DFT results

Formula & Space group & Case & Theory & Remark & Highest-frequency Γ mode without LO–TO splitting [cm^-1] & experiment \\
\hline
B1 AsSc & - & - & PBE & without LO-TO splitting & 230 & - \\
Al2AsInP2 & I-4m2, no. 119 & +1.5% isotropic strain within the (001) plane & PBEsol & without LO-TO splitting & 406 & - \\
BiRbS2 & R-3m, no. 166 & - & PET-OMAD-S (machine-learned potential) & without LO-TO splitting & 247 & - \\
zinc-blende Si0.5Ge0.5 & - & -2.4% biaxial (001) strain at constant perpendicular cell length & PBEsol & without LO-TO splitting & 432 & Si0.5Ge0.5 (diamond-type random alloy, Fd-3m): highest zone-centre phonon 490 cm⁻¹ (film, 300 K, Raman scattering) \\
F6K2Sn & Fm-3m, no. 225 & - & PBEsol & without LO-TO splitting & 552 & - \\
spinel Li2MoO4 & - & - & PBEsol & without LO-TO splitting & 891 & - \\
AuGaO2 & R-3m, no. 166 & - & PET-OMat-S (machine-learned potential) & without LO-TO splitting & 625 & - \\
AgCu2Ni & P4/mmm, no. 123 & - & AM05 & without LO-TO splitting & 259 & - \\
AgLiSb2 & P4/nmm, no. 129 & - & PET-OMAD-S (machine-learned potential) & without LO-TO splitting & 214 & - \\
α-Sn & Fd-3m, no. 227 & - & GFN1-xTB (tight binding) & without LO-TO splitting & 213 & Sn (alpha (diamond cubic), Fd-3m): highest zone-centre phonon 196.7 cm⁻¹ (film, 300 K, Raman mapping) \\
alpha-MoB2 & P6/mmm & at 12 GPa & PET-MAD-S 1.6 (machine-learned potential) & without LO-TO splitting & 898 & - \\
rock-salt BrK & Fm-3m, no. 225 & - & r²SCAN & without LO-TO splitting & 118 & BrK (Fm-3m): highest zone-centre phonon 115 cm⁻¹ (film, far-infrared transmission) \\